DFT results

## SrCaPBr [R3m]
PBEsol results
average electron effective mass: 0.44 m_e

## ordered Cd$_{0.5}$Hg$_{0.5}$Se [P3m1]
optB88-vdW results
minimum optical phonon frequency ω$_{min}$ at the Γ point (imaginary modes negative): 20.08 cm-1

## Cd$_{2}$Be$_{4}$SOTe$_{4}$ [C2]
AK13 results
relative permittivity ε$_{r}$ (electronic contribution, averaged over directions): 6.180
n$_{avg}$ (long-wavelength limit, mean over directions): 2.486

## SiGe [P63mc], +1% biaxial strain in the (10-10) plane
LDA results
remark: without LO-TO splitting
highest phonon wavenumber at q = 0 (without LO–TO splitting): 406 cm-1
experiment: Si0.5Ge0.5 (diamond-type random alloy, Fd-3m): highest zone-centre phonon = 490 cm⁻¹ (film, 300 K, Raman scattering)

## Sr$_{2}$InSi [Amm2]
LDA results
volume: 29.9 Å³/atom

## NaFeO3 [R-3]
r²SCAN results
minimum optical phonon frequency ω$_{min}$ at the Γ point (imaginary modes negative): 191.9 cm-1

## GaBiS$_{2}$ [P2/c]
BEEF-vdW results
volume: 23.5 Å³/atom

## CsLiZnTe$_{2}$ [I$\bar{4}$m2]
PBEsol results
remark: without LO-TO splitting
highest phonon wavenumber at q = 0 (without LO–TO splitting): 333 cm-1

## YGaAl$_{2}$N$_{4}$ [Pmm2], +2.4% uniaxial strain along [010]
PBEsol results
theoretical E$_{g}$^dir: 2.416 eV

## ordered CsLiSe$_{0.5}$Te$_{0.5}$ [P4mm]
PET-MAD-S 1.6 (machine-learned potential) results
elastic tensor component C$_{44}$: 9.19 GPa
ν (Hill average): 0.249
speed of sound (longitudinal, polycrystalline): 2.845 km/s
S-wave velocity of the polycrystalline material: 1.644 km/s
elastic-constant Debye temperature T$_{D}$: 171.4 K

## ordered ZrS$_{0.5}$Se$_{0.5}$Te [P3m1], at 1 GPa
rVV10 results
minimum optical phonon frequency ω$_{min}$ at the Γ point (imaginary modes negative): 27.80 cm-1

## BeCd3HgTe5 [P1]
r²SCAN results
mean nearest-neighbour (NN) distance of mercury for a coordination number of 4: 2.846 Å